Calculated properties

Task: estimate the vdW-DF-cx result for MnIr₂Al₃ (space group P4/mmm) (-3.6% biaxial strain in the (110) plane).
Answer: density of states within about 0.2 eV of the Fermi level 0.425 states/eV per atom, spin polarisation near the Fermi level -67.91 % and largest spin moment on one atom 1.445 μB

Q: What does HSE06 hybrid DFT give for K₂TaAlO₆ (space group Fm-3m)?
A: The density of states within about 0.2 eV of the Fermi level is 0.435 states/eV per atom.

Q: What does HSE06 hybrid DFT give for γ′-Ni3Al (space group Pm-3m) (+2% biaxial strain in the (001) plane)?
A: The density of states within about 0.2 eV of the Fermi level is 0.222 states/eV per atom, the spin polarisation near the Fermi level is 15.61 % and the largest spin moment on one atom is 0.603 μB.
Measurements on unstrained Ni3Al (cubic Cu3Au type (L1_2), Pm-3m) find an ordered moment of 0.075 μB (for Ni, magnetisation).

Task: estimate the r2SCAN+SOC result for Fe₂CrCSn (space group P4/mmm).
Answer: density of states within about 0.2 eV of the Fermi level 0.676 states/eV per atom, largest spin moment on one atom 2.493 μB and largest orbital moment on one atom, in size 0.042 μB